| crystal | space group | system | theory | remark | result | experiment |
|---|---|---|---|---|---|---|
| Be4Si2O7(OH)2 | Cmc21 | - | r²SCAN0 | - | incompressibility 79 GPa | bulk modulus = 70 GPa (bertrandite, single crystal, isothermal, static compression) |
| gadolinium orthoaluminate perovskite | - | - | DFT (LDA) | in its own antiferromagnetic order | net magnetization 0.0 μB per atom | - |
| D022 VNi3 | - | - | RPBE | - | atomic volume 12 Å^3/atom | volume = 11.31 Å³/atom (diffraction) |
| α-ditantalum carbide | - | - | PET-OMat (a learned potential that was trained on PBE), at its own relaxed structure and not DFT's | - | heat of formation -0.6 eV/atom | formation enthalpy = -210 kJ/mol (298.15 K) |
| barium manganese arsenide (BaMn2As2) | No. 139 | - | PBE+U | - | longitudinal sound speed cl 3.73 km s⁻¹; transverse sound speed cT 2.06 km s⁻¹; Debye temperature TD 229 K | Debye temperature = 246 K (tetragonal ThCr2Si2-type, calorimetric, low-temperature heat capacity) |
| rock-salt neodymium(III) nitride | - | - | PBE0 | 4f levels left out | computed electronic band gap 1.2 eV | - |
| NbF5 | C2/m | - | PBE0 | it relaxed far from the starting structure | heat of formation -3.3 eV/atom | formation enthalpy = -432 kcal/mol (298 K) |
| C15 GdPt2 | - | - | vdW-DF2 | - | spin moment of gadolinium 6.90 μB | - |
| Zn2P2S6 | C2/m | - | SCAN | - | computed direct gap Eg^dir 2.89 eV | - |
| CaTe2O5 | No. 14 | - | DFT-PBE | - | high-frequency dielectric constant 3.66 | - |
| CsPbI2Br | Pnma | on the r2SCAN+rVV10 structure | G0W0@r²SCAN | - | computed direct gap Eg^dir 3.22 eV | - |
| EuIr2Si2 | No. 139 | - | revPBE+D3 | - | longitudinal sound speed cl 5.14 km s⁻¹; transverse sound speed cT 3.07 km s⁻¹; Debye temperature TD 397 K | Debye temperature = 270 K (single crystal, calorimetric, low-temperature specific heat) |
| Ca(OH)2 | P-3m1 | - | optB88-vdW | - | computed direct gap Eg^dir 4.31 eV | - |
| niobium(V) bromide (NbBr5) | No. 2 | - | MS2 | - | heat of formation -0.9 eV/atom | NbBr5 (monoclinic): formation enthalpy = -556 kJ/mol (298 K) |
| β-silver monoiodide | No. 186 | - | DFT (LDA) | - | aggregate shear modulus 7.12 GPa; E_iso 20.2 GPa; effective isotropic Poisson ratio 0.418; elastic stiffness constant C11 50.8 GPa; elastic stiffness constant C12 37.1 GPa; elastic stiffness constant C13 34.1 GPa | shear modulus = 4.39 GPa (wurtzite, 298 K, Hill average of measured single-crystal constants, ultrasonic pulse), Young's modulus = 12 GPa (β), Poisson's ratio = 0.413 (wurtzite, 298 K, Hill average of measured single-crystal constants, ultrasonic pulse), C11 = 29.3 GPa (β, single crystal, 298 K, constant electric field), C12 = 21.3 GPa (wurtzite, 298 K), C13 = 19.6 GPa (β, single crystal, 298 K, constant electric field) |
| defect chalcopyrite ZnGa2S4 | I-4 | - | DFT (r2SCAN) | - | heat of formation -0.9 eV/atom | - |